Computed values

Formula, Symmetry, System, expt., Functional, Remark, Result
stishovite (SiO2), -, -, "optical gap 8.75 eV (single crystal, 290 K, optical absorption threshold)", hybrid DFT (HSE06), -, computed maximum gap around the Fermi energy 7.649 eV; computed energy separation between the highest filled and lowest empty states 7.649 eV
hexagonal ordered W0.5Mo0.5SSe, "P-6m2, #187", "antimony dopant on a molybdenum site, 1 out of 4", "W0.5Mo0.5SSe (alloy, P63/mmc): optical gap 1.74 eV (nanostructure, UV-Vis absorbance)", HSE03, -, computed maximum gap around the Fermi energy 0.220 eV; computed energy separation between the highest filled and lowest empty states 0.000 eV
Sn2Si3GeN8, Pm, "neutral N vacancy (site 3 of 8), 28-atom cell", -, DFT (PBEsol), doubtful, computed maximum gap around the Fermi energy 1.077 eV
monoclinic WPb2O5, "C2/m, #12", "vanadium dopant on a tungsten site, 1 out of 4", "WPb2O5 (C2/m): optical gap 3.9 eV (at an unstated temperature, by ultraviolet and visible reflectance, on a powder)", optB88-vdW, -, computed maximum gap around the Fermi energy 2.895 eV; computed energy separation between the highest filled and lowest empty states 0.000 eV
tetragonal SnLiKN2, "P-4m2, #115", "indium dopant on a tin site, 16.7% In doping", -, B3LYP, doubtful, computed maximum gap around the Fermi energy 0.936 eV
anti-Ruddlesden-Popper Sr4Sb2O, "I4/mmm, #139", "bismuth dopant on a strontium site (14-fold site), 25% Bi doping", -, DFT (PBEsol), -, computed maximum gap around the Fermi energy 0.270 eV; computed energy separation between the highest filled and lowest empty states 0.000 eV
monoclinic ordered Sn0.25Ge0.375Si0.375, "Pm, #6", "neutral antisite germanium on the silicon sublattice (next to 1 Ge and 3 Sn), 32-atom simulation cell", -, hybrid DFT (HSE06), -, computed maximum gap around the Fermi energy 0.216 eV; computed energy separation between the highest filled and lowest empty states 0.216 eV
alpha-GeTe, R3m, "neutral Te vacancy, 32-atom cell", "undoped GeTe (R3m): optical gap 0.8 eV (crystalline, approximate absorption edge, probably Burstein-shifted above the true gap)", HSE06@PBE, -, computed maximum gap around the Fermi energy 0.343 eV; computed energy separation between the highest filled and lowest empty states 0.343 eV